NiAs-type SnCu by HSE06 → cell volume per atom 18.9 Å³/atom; vs lab value: volume = 19.33 Å³/atom (diffraction)
Rb2PdH4 (I4/mmm) by HSE06 → cell volume per atom 21.7 Å³/atom; vs lab value: Rb2PdH4 (P42/mnm): volume = 20.60 Å³/atom (diffraction)